Calculated properties

We ran r2SCAN on monoclinic ordered NiSi₀.₂₅Ge₀.₇₅ (Pm, No. 6) and found that its volume is 13 Å³/atom.
We ran MACE-MPA-0 (machine-learned potential) on Y2TaNbO8 (C2) (-0.75% biaxial strain in the (100) plane) and found that its volume is 13 Å³/atom.
We ran PBEsol on Ca2TiMnO6 (P4/mmm) and found that its volume is 11 Å³/atom.
When body-centered cubic Au is calculated with LDA, the volume is 17 Å³/atom. Measurements on Au (Fm-3m) find a volume of 16.88 Å³/atom (293 K, diffraction).
When monoclinic Li₂MnFeO₄ (P2, No. 3) is calculated with PBE, the volume is 9 Å³/atom.
When Tb2Fe17C (C2/m) is calculated with PBE, the volume is 13 Å³/atom.
When In7As3Sb4 (Cm) is calculated with PET-OMAD-S (machine-learned potential), the volume is 32 Å³/atom.
When rhombohedral ordered GaP₀.₆As₀.₄ (R3m, No. 160) is calculated with PBEsol, the volume is 21 Å³/atom.
When monoclinic ZrCl₄ (P2/c, No. 13) (-1% uniaxial strain along [100]) is calculated with optB88-vdW, the volume is 26 Å³/atom. Experimentally, unstrained ZrCl4 (P2/c) has a volume of 27.82 Å³/atom (diffraction).
We ran PET-OMAD-S+D3(BJ) (machine-learned potential) on tetragonal PbBi₂Nb₂O₉ and found that its volume is 13 Å³/atom. Experimentally, it has a volume of 13.78 Å³/atom (diffraction).
When trigonal GeBiSb₃Te₇ (P3m1, No. 156) is calculated with LDA, the volume is 30 Å³/atom.
We ran r2SCAN on orthorhombic Nb₃TiO₈ (Cmmm, No. 65) (-1.5% uniaxial strain along [010]) and found that its volume is 11 Å³/atom.
When hexagonal LiRu₆P₄ (P6̄m2, No. 187) is calculated with SevenNet-0 (machine-learned potential) (remark: doubtful: it relaxed to a cell whose proportions differ from the given one's by over 8%), the volume is 14 Å³/atom.
We ran PBEsol on TaNbCo6 (P4/mmm) and found that its volume is 12 Å³/atom.
We ran r2SCAN on tetragonal AlPO₄ (I4̄, No. 82) and found that its volume is 15 Å³/atom. In the lab, AlPO4 (I-4) shows a volume of 12.94 Å³/atom (diffraction).
We ran PET-OMat-S+D3(BJ) (machine-learned potential) on orthorhombic ordered Hf₀.₅Zr₀.₅SiO₄ (Amm2, No. 38) (at 6 GPa) and found that its volume is 10 Å³/atom.
We ran PET-OMAD-S (machine-learned potential) on SnSi11 (Cm) (-1.5% uniaxial strain along [001]) and found that its volume is 21 Å³/atom.
When tetragonal MgCu₃S₄ (P4mm, No. 99) (at 16 GPa) is calculated with PBE, the volume is 15 Å³/atom.
When rhombohedral PbB₂SiO₆ (R3̄, No. 148) is calculated with PBE, the volume is 11 Å³/atom.
When pyrochlore Bi₂Ti₂O₇ is calculated with PBEsol, the volume is 12 Å³/atom.
We ran PBE+D3 on rhombohedral BiSb₃Se₃Te₃ (R3m, No. 160) and found that its volume is 31 Å³/atom.
When orthorhombic Ba₂CoVO₆ (Pmm2, No. 25) is calculated with PBEsol, the volume is 12 Å³/atom.
When orthorhombic TaIrS₄ (Pmn2₁, No. 31) (-0.8% biaxial strain in the (001) plane) is calculated with PET-MAD-S 1.6+D3(BJ) (machine-learned potential), the volume is 19 Å³/atom.
We ran MEAM (force field) on cubic AlN (Fm3̄m, No. 225) (-3% biaxial strain in the (001) plane) and found that its volume is 8 Å³/atom. Experimentally, unstrained AlN (P63mc) has a volume of 10.43 Å³/atom (diffraction).